Pb3STe2 (I4/mmm) by r2SCAN => calculated band gap 0.6 eV
TiMn2O6 (P-31m) by PBEsol+SOC (remark: not the ground state) => calculated band gap 0.8 eV
TiZn2Si (P4/mmm) by vdW-DF2 => calculated band gap 0.0 eV
GaAl6N3As4 (#160) by HISS => calculated band gap 0.0 eV
Y3LuB4 (#8), (001) plane strained biaxially by +1.6% by PBEsol => calculated band gap 0.0 eV
ordered Si0.5Ge0.125Sn0.375 (#8) by vdW-DF2 => calculated band gap 0.0 eV
CaZnOS (P63mc), +0.75% uniaxial strain along [11-20] by HSE06 => calculated band gap 4.0 eV [experiment: unstrained CaZnOS (hexagonal, P63mc): band gap = 3.7 eV]
ordered ZnSn0.5Ge0.5P2 (#82) by HSE06 => calculated band gap 1.9 eV
NbTi2AlB (#123) by HSEsol => calculated band gap 0.0 eV
ordered In0.5Al0.5P0.75As0.25 (#160) by WC => calculated band gap 0.9 eV
ordered Sr0.5Ca0.5S (#123), (001) plane strained biaxially by -1.5% by HSE06 => calculated band gap 3.3 eV
PbSi5C4Ge2 (#156) by r2SCAN-L => calculated band gap 0.0 eV
Sc4PAsBi2 (P2/m) by WC => calculated band gap 0.0 eV
Nb5W2 (#166) by HSE06 => calculated band gap 0.0 eV
MgYSn2 (P4/mmm), +2.25% shear strain between [001] and [110] by PBEsol => calculated band gap 0.0 eV
Co3NiTe4O4 (#107) by HSE12s (remark: doubtful: the cell isn't fully relaxed) => calculated band gap 0.0 eV
ZrWSi (#69) by HSE06 => calculated band gap 0.0 eV
RuRh2Pt (I-4m2) by WC => calculated band gap 0.0 eV
SnBi4S7 (#164) by PBE0 => calculated band gap 1.6 eV
AcInTe2 (#11) by HSE06 => calculated band gap 1.7 eV
Cd3Hg3S2Se4 (#156) by B3LYP => calculated band gap 0.8 eV
NaBiHf2O6 (#146), +3% strain applied along the [11-20] axis by HSE06 => calculated band gap 4.5 eV
RbCoF6 (#166), in the unit cell of RbIrF6 by LDA => calculated band gap 0.0 eV
Ga2TeSe (P-6m2) by DD-RSH-CAM => calculated band gap 1.2 eV [experiment: GaTe0.5Se0.5 (alloy, monoclinic, C2/m): band gap = 1.8 eV (nanostructure, photoluminescence)]